Task: estimate the GGA-PBE result for ordered NiSe0.5S0.5 (P-3m1) (SL with (m, n) = (2, 2)).
Answer: cell volume per atom 14.5 Å3/atom

Q: What does GFN1-xTB (tight binding) give for CuPt-ordered Ga0.5Al0.5As?
A: The cell volume per atom is 22.8 Å3/atom.

Q: What does GGA-PBE give for TmFe2Ge2 (I4/mmm)?
A: The cell volume per atom is 16.2 Å3/atom.

Q: What does MACE-MPA-0 (machine-learned potential) give for ordered Mg0.25Cd0.75Se (P-43m)?
A: The cell volume per atom is 29.4 Å3/atom.

Q: What does r2SCAN meta-GGA give for TaWGeSi3 (Cm)?
A: The cell volume per atom is 14.4 Å3/atom.

Q: What does GFN1-xTB (tight binding) give for Ga4P3N (Amm2)?
A: The cell volume per atom is 20.3 Å3/atom.

Q: What does MACE-MPA-0 (machine-learned potential) give for YNbO4 (P2/c)?
A: The cell volume per atom is 12.7 Å3/atom.
Experimentally, YNbO4 (C2/c) has a volume of 12.36 Å³/atom (diffraction).

Task: estimate the r2SCAN meta-GGA result for HfTiNb2C2N2 (P3m1) (SL with (m, n) = (2, 2)).
Answer: cell volume per atom 10.9 Å3/atom